Zr4Pd2O (Fd-3m), C substituting for O, 1 in 4; GGA-PBEsol; lattice constant a 12.40 Å; average nearest-neighbor distance at the 6-coordinate dopant site 2.282 Å; relative change in mean atomic volume 0.447 %
Mg2CdZn2O5 (R3m); GGA-PBEsol; lattice constant a 3.281 Å; cell length c 40.70 Å
AgSbSeTe (No. 156), -2% biaxial strain in the (0001) plane; GGA-PBE; lattice constant a 4.151 Å; cell length c 7.093 Å
Si<sub>4</sub>C<sub>3</sub>Ge (No. 215), point defect P<sub>Si</sub>, 1 out of 32; r²SCAN; lattice constant a 4.657 Å; average nearest-neighbor distance at the 4-coordinate dopant site 1.969 Å; relative change in mean atomic volume -0.263 %
Cd<sub>4</sub>HgSSe<sub>4</sub> (No. 8); GGA-PBEsol; lattice constant a 7.403 Å; b lattice parameter 4.284 Å; cell length c 17.63 Å; D<sub>calc</sub> 5.987 g/cc; avg. NN distance r<sub>NN</sub> 2.605 Å; average distance d<sub>avg</sub> from Cd to the 4 nearest atoms 2.614 Å
PtPBr (No. 156), point defect C<sub>P</sub>, 1 out of 9; r2SCAN+D3(BJ); lattice constant a 3.470 Å; cell length c 6.145 Å; average nearest-neighbor distance at the 3-coordinate dopant site 2.026 Å; relative change in mean atomic volume -2.119 %
Ru2Al3 (I4/mmm), Sn substituting for Al (next to 6 Al and 8 Ru), 1 in 15; GGA-PBE; lattice constant a 3.119 Å; cell length c 14.47 Å; average nearest-neighbor distance at the 14-coordinate dopant site 2.866 Å; relative change in mean atomic volume 1.928 %
Ni2SbTe2 (P63/mmc); rev-vdW-DF2; lattice constant a 3.920 Å; cell length c 15.68 Å; D<sub>calc</sub> 7.872 g/cc; avg. NN distance r<sub>NN</sub> 2.583 Å; mean interlayer distance 7.838 Å; vs measured: a = 3.909, c = 15.682 Å (diffraction)
VMoN<sub>2</sub> (No. 187), point defect Ru<sub>Mo</sub>, 1 out of 8; GGA-PBEsol; lattice constant a 2.777 Å; cell length c 10.89 Å; average nearest-neighbor distance at the 6-coordinate dopant site 2.167 Å; relative change in mean atomic volume -0.185 %
L-antimony(III) oxyfluoride (No. 62), point defect Se<sub>F</sub>, 1 out of 8; PBE+D3(BJ); lattice constant a 8.957 Å; b lattice parameter 4.119 Å; cell length c 5.673 Å; mean separation between the doped site and its nearest neighbour (NN) 2.600 Å; relative change in mean atomic volume 6.063 %
Ti<sub>2</sub>ZnSn (No. 47); GGA-PBEsol; lattice constant a 2.929 Å; b lattice parameter 4.012 Å; cell length c 5.686 Å
ordered Hf<sub>0.5</sub>Zr<sub>0.5</sub>O<sub>2</sub> (No. 4), point defect Sc<sub>Zr</sub>, 1 out of 4; GGA-PBE; lattice constant a 5.208 Å; b lattice parameter 5.210 Å; cell length c 5.339 Å; average nearest-neighbor distance at the 7-coordinate dopant site 2.197 Å; relative change in mean atomic volume -0.259 %